revPBE run on PbZnLa6C2 (space group P4/mmm) finished: calculated band gap = 0.00 eV
PBE run on MgTe (space group P63mc), at 4.5 GPa finished: calculated band gap = 2.83 eV; vs measured: MgTe (phase not stated) at ambient pressure: band gap = 3.5 eV (approximate value)
r²SCAN run on cubic tripotassium bismuthide (space group Fm-3m), +2% [110] uniaxial strain, lateral dimensions fixed finished: energy relative to the unstrained cell = 1.296 meV/atom, uniaxial stress, positive in tension = 0.533 GPa
BKS (force field) run on SiO2 (silicon(IV) oxide) (space group P6_222), uniaxial strain ∥ [0001]: -1.5% finished: volume = 13.8 Å³ per atom; vs measured: unstrained SiO2 (P6222): volume = 13.23 Å³/atom (diffraction)
PBE run on GaB4P5 (space group Cm), shear strain of +3.6% between the [001] and [010] directions finished: electron effective mass = 0.33 electron masses
PBE run on CuPt-ordered InGaAs2 (space group R3m) finished: volume = 26.7 Å³ per atom
r²SCAN run on Sn4PbSe5 (space group I4/mmm) finished: volume = 27.7 Å³ per atom
PBEsol run on Sn3GeO4 (space group Cm), under 6 GPa pressure finished: calculated band gap = 0.91 eV
LDA run on LaRbF4 (space group R-3m), biaxial ε_∥ = -0.8%, (0001) plane finished: volume = 17.5 Å³ per atom; vs measured: unstrained LaRbF4 (Pnma): volume = 16.84 Å³/atom (295 K, diffraction)
r²SCAN run on HfTiRuN3 (space group P3m1) finished: density of states within about 0.2 eV of the Fermi level = 0.430 states/eV per atom
PBE run on Hf2GeSiO8 (space group Pmmm) finished: density = 7.371 g/cm³, mean distance to the nearest neighbour = 1.948 Å, lattice constant a = 3.034 Å, lattice constant b = 6.574 Å, lattice constant c = 6.615 Å, mean distance from the Hf site to its 6 nearest neighbours = 2.041 Å
MACE-MPA-0 (machine-learned potential) run on tetragonal Nb5Ge3, biaxial ε_∥ = +2%, (001) plane finished: volume = 17.2 Å³ per atom
PBEsol run on Au (space group Fm-3m) finished: elastic Debye temperature = 149.6 K; vs measured: Debye temperature = 162 K (0 K, from elastic constants)
PBE run on NbTaAl2N4O2 (space group P1), uniaxial strain ∥ [100]: -0.8% finished: volume = 16.5 Å³ per atom
PBEsol run on MoZrHf2C4 (space group C2/m) finished: density of states within about 0.2 eV of the Fermi level = 0.356 states/eV per atom
SevenNet-l3i5 (machine-learned potential) run on Ge2ZrTiO6 (space group P4mm) finished: lowest optical phonon at the zone centre (negative if imaginary) = -159.7 cm⁻¹